Simulation summary

In2Pt3 in P6_3/mmc, no. 194 / r²SCAN / lattice constant a 5.616 Å / lattice constant c 13.86 Å / density 14.30 g/cm³ / mean distance to the nearest neighbour 2.751 Å / shortest distance from In to its first shell of neighbours 2.735 Å / longest distance from In to its first shell of neighbours 2.895 Å; vs expt.: a = 5.576, c = 13.692 Å (hexagonal Pt3Tl2 type, 300 K, x-ray powder diffraction)
TiNiFe2Ir2Al2 in P-4m2 / WC (remark: not the ground state) / net magnetic moment 0.36 μB/atom
AgCuCoSn in Pmmm, +4.5% shear strain between [010] and [100] / SG4 (remark: without LO-TO splitting) / highest zone-center phonon frequency 235 cm-1
Bi6Se4S2Te3 in P-1 / HSE06+D3 / computed band gap 1.54 eV
LaBaNaBr6 in P3, no. 143 / MACE-MPA-0 (machine-learned potential) / shear modulus (Hill average) 12.67 GPa / Young's modulus (Hill average) 33.00 GPa / elastic constant C11 40.93 GPa / elastic constant C12 17.82 GPa / elastic constant C13 22.99 GPa / elastic constant C33 42.39 GPa
NbSe2 in P63mc, +1% uniaxial strain along [11-20] / r2SCAN+D3(BJ) / mean transverse strain -0.245 %
AgCuCl6 in R-3, at 4.5 GPa / r²SCAN / volume 19.8 Å³/atom
SrMnAs in P4/nmm, at 4.5 GPa / PBEsol+DMFT / largest lasting moment of a d shell in the paramagnet 2.326 μB / largest instantaneous moment of a d shell 2.830 μB